First-principles data

Task: estimate the BEEF-vdW result for MoP in P63/mmc.
Answer: mean atomic volume 14.6 A^3/atom
Experimentally, MoP (P-6m2) has a volume of 14.35 Å³/atom (diffraction).

Task: estimate the HSE12 result for CuGaSTe in R3m.
Answer: theoretical minimum direct energy gap 1.600 eV

Task: estimate the HSE06 result for stannite Cu2CdSnSe4.
Answer: theoretical E_g 0.63 eV
In experiments on it, the band gap is 0.96 eV.

Task: estimate the r²SCAN+SOC result for Ba3Cr2O8 in R-3m.
Answer: total magnetic moment per atom 0.15 μB per atom

Q: What does HSE06+D3(BJ) give for C22H14N2O2S in C2/c (remark: doubtful)?
A: The CBM effective mass is 3.57 m₀.

Q: What does PBEsol give for Ni3Sb4 in C2/m (external pressure of 7.5 GPa)?
A: The mean atomic volume is 17.2 A^3/atom.

Q: What does HSE06 give for Na2Ba2UO2S4 in P-1 (+1.2% strain applied along the [001] axis)?
A: The cell length a is 6.358 Å, the b-axis length is 6.780 Å, the unit-cell edge length c is 6.911 Å, the mass per unit volume is 4.600 g/cm³, the mean NN distance is 2.447 Å and the shortest O–neighbor distance in the first coordination shell is 1.850 Å.

Q: What does optB86b-vdW give for Kr in P63/mmc?
A: The mean atomic volume is 45.0 A^3/atom.

Q: What does PET-OMAD-S (machine-learned potential) give for CaV2O6 in C2/m (-1% uniaxial strain along [010])?
A: The mean atomic volume is 14.9 A^3/atom.

Task: estimate the PET-OMat-S (machine-learned potential) result for Co8Fe4AlSi3 in Pm-3m (-3% (001) biaxial strain).
Answer: mean atomic volume 11.0 A^3/atom

Q: What does MGGAC give for Na2Ta2Se3S in P3m1 (-1% biaxial strain in the (0001) plane)?
A: The hole conductivity effective mass (directional harmonic mean) is 0.654 m₀.

Task: estimate the PET-OMat-S (machine-learned potential) result for PdNi12Ag3 in P4/mmm.
Answer: mean atomic volume 12.3 A^3/atom